At the DD-r2SCANH level, Bi4S4Br2ICl in Fmm2 shows a calculated band gap of 2.45 eV.
According to HSE06, BaClSbSr in #160 has a calculated band gap of 1.65 eV.
At the TPSSh level, chalcostibite CuSbS2 in Pnma shows a calculated band gap of 1.49 eV. Experimentally, it has a band gap of 1.5 eV (direct, p-type).
At the HSE06 level, AsMo2P in #44 shows a calculated band gap of 0.00 eV.
At the GGA-PBEsol level, AlGaS3 in #155 shows a calculated band gap of 1.34 eV.
According to HSE06, CuF6Ge in #2 ((001)-plane biaxial strain: -1%) has a calculated band gap of 4.56 eV.
At the r2SCAN0 level, AlGa2NP2 in #119 shows a calculated band gap of 2.43 eV.
According to AM05, Nb3O12Ta3Zr2 in #1 has a calculated band gap of 0.88 eV.
According to HSEsol, As3Ga5In2P4 in #8 has a calculated band gap of 1.58 eV.
At the DD-RSH-CAM level, LiRbS2Zn in #15 shows a calculated band gap of 4.77 eV.
According to HSE06, EuSiZn in #194 has a calculated band gap of 0.00 eV.
According to r²SCAN, InMg2NaS4 in #121 has a calculated band gap of 3.22 eV.
At the HSE06 level, CdGeBr6 in R-3 shows a calculated band gap of 1.61 eV.
At the HSE06 level, HfNiPdPt in #47 shows a calculated band gap of 0.00 eV.
At the r2SCAN0 level, Fr2Au6SeS3 in Cm shows a calculated band gap of 3.40 eV.
According to r²SCAN, AgLaSb2 in #129 has a calculated band gap of 0.00 eV. Experiment gives it a band gap of 0 eV (a metal, no gap).
At the HSE06 level, WMoGe2Si2 in Cm shows a calculated band gap of 0.00 eV.
At the r²SCAN level, AlIn3Ti6Zn2 in #107 shows a calculated band gap of 0.00 eV.
At the HSEsol+SOC level, BaPdZnAl in R3m shows a calculated band gap of 0.00 eV.
At the HSE06 level, CInLa in #129 (keeping the LaInO lattice) shows a calculated band gap of 0.00 eV.
At the HSE06 level, BaBr6Cs2Mn in #164 shows a calculated band gap of 4.32 eV.
According to r2SCAN+rVV10, PtPO2F6 in Cmmm has a calculated band gap of 0.00 eV.
According to GLLB-SC, magnesium carbodiimide (MgCN2) in #166 has a calculated band gap of 6.24 eV.
According to MVS, FeCoNi2 in P4/mmm has a calculated band gap of 0.00 eV.